| formula | space group | experimental value | theory | remark | result |
|---|---|---|---|---|---|
| Li2PdO2(001)/BaTe2(100) heterojunction | - | - | r2SCAN+rVV10 with HSE06 band edges | - | VBM of the film relative to the substrate -1.91 eV; CBM of the film relative to the substrate 0.259 eV |
| Sb2TeSe2(0001) grown on Dy2O3(110) | - | - | r2SCAN+rVV10 | - | work of separation 0.454 J/m^2; shortest interatomic distance across the interface 2.68 angstrom; dipole-induced potential shift at the interface 0.165 eV |
| P63/mmc BN(0001) on R-3c RhF3(0001) | - | - | r2SCAN+rVV10 with HSE06 band edges | - | VBM of the film relative to the substrate -0.781 eV; CBM of the film relative to the substrate 1.53 eV |
| Pnma PtSi(100) on Fm-3m Th(111) | - | - | r2SCAN+rVV10 | - | work of separation 3.57 J/m^2; shortest interatomic distance across the interface 2.93 angstrom; work function of the film minus that of the substrate 1.54 eV |
| Pd(110)/ML Bi2Se3 junction | - | - | r2SCAN+rVV10 | the sheet didn't stay whole | W_ad (unrelaxed) 2.76 J/m^2; vertical separation d_z at the interface 1.63 angstrom; contact work function 4.85 eV; vacuum-level shift ΔE_vac upon sheet adsorption 0.287 eV |
| monoclinic TaON | C2/m | optical gap 2.15 eV (roughly, at an unstated temperature) | evGW0 | - | calculated VBM–CBM gap 3.6 eV |
| P6/mmm ThNi2(0001) on F-43m BeTe(111)B, fit 2 | - | - | r2SCAN+rVV10 | this method failed a lab check: work of separation | work of separation 2.04 J/m^2 |
| WSe2(0001) grown on DyCl3(021) | - | - | r2SCAN+rVV10 | - | work of separation 0.133 J/m^2; shortest interatomic distance across the interface 3.33 angstrom; dipole-induced potential shift at the interface 0.0299 eV |
| Fm-3m Rb2TeCl6(100) on I41/a HfGeO4(001) | - | - | r2SCAN+rVV10 with HSE06 band edges | - | VBM of the film relative to the substrate 1.91 eV; CBM of the film relative to the substrate -1.26 eV |
| Fm-3m K2S(110) on Pnma Ca2Si(011) | - | - | r2SCAN+rVV10 with HSE06 band edges | - | VBM of the film relative to the substrate -3.01 eV; CBM of the film relative to the substrate -0.331 eV |
| C2/c SrSiO3(100) on I4/mmm Ba2HfS4(001), fit 2 | - | - | r2SCAN+rVV10 | - | work of separation 0.545 J/m^2; shortest interatomic distance across the interface 2.55 angstrom; dipole-induced potential shift at the interface -0.763 eV |
| c-BN(110) grown on Ca3VN3(100), lattice match 2 | - | - | r2SCAN+rVV10 | - | work of separation 0.464 J/m^2; shortest interatomic distance across the interface 2.71 angstrom; dipole-induced potential shift at the interface 1.50 eV |